First-principles data

1. monoclinic Mg1 O2 Zn1 (Cm, #8), (010)-oriented surface, thickness t = 4.9 Å: PBE calculated Eg^dir 2.189 eV; vs lab value: Mg1 O2 Zn1 (alloy, P63mc): band gap 4.5 eV (film)
2. SnSiO4 (P-421m): r2SCAN unit-cell parameter a 4.466 Å, lattice parameter c 5.924 Å